{"formula": "hexagonal PuH3 (plutonium trihydride)", "sg": "P63/mmc, hexagonal", "case": "La_{Pu} defect, 1 in 6", "xc": "GAM", "substitution energy [eV]": -0.98}
{"formula": "1T'-tantalum ditelluride", "sg": "C2/m, monoclinic", "xc": "r2SCAN meta-GGA", "remark": "doubtful: it includes the strain energy of another functional's geometry", "formation energy [eV per atom]": -0.41}
{"formula": "orthorhombic Ag7In2Ga2Sn", "sg": "Cmmm, orthorhombic", "case": "Pt_{Ag} defect (next to 8 Ag and 4 Sn), 1 in 14", "xc": "BEEF-vdW", "remark": "doubtful: it includes the strain energy of another functional's geometry", "substitution energy [eV]": -0.33}
{"formula": "A15 V3Pd", "sg": "Pm-3n, cubic", "xc": "SOGGA", "volume [Å³ per atom]": 13.3, "experiment": "volume 14.07 Å³/atom (diffraction)"}
{"formula": "(10-10) trigonal Ba3FeSb2O6 surface", "sg": "P-3m1, trigonal", "case": "10.0 Å film", "xc": "DFT (PBEsol)", "remark": "not the ground state", "work function [eV]": 3.01}
{"formula": "tetragonal In2GaAl3Sb6", "sg": "P-4m2, tetragonal", "xc": "AM05", "computed widest gap near the Fermi level [eV]": 0.478, "computed gap between filled and empty levels [eV]": 0.478}
{"formula": "pyrite-type iridium oxide", "case": "N_{O} defect, 1 in 16", "xc": "HSE06 hybrid DFT", "substitution energy [eV]": 1.88}
{"formula": "tetragonal MgAl2Se4", "sg": "I-4, tetragonal", "case": "I_{Se} defect, 1 in 20", "xc": "HSE06 hybrid DFT", "remark": "doubtful: it includes the strain energy of another functional's geometry", "substitution energy [eV]": 2.83}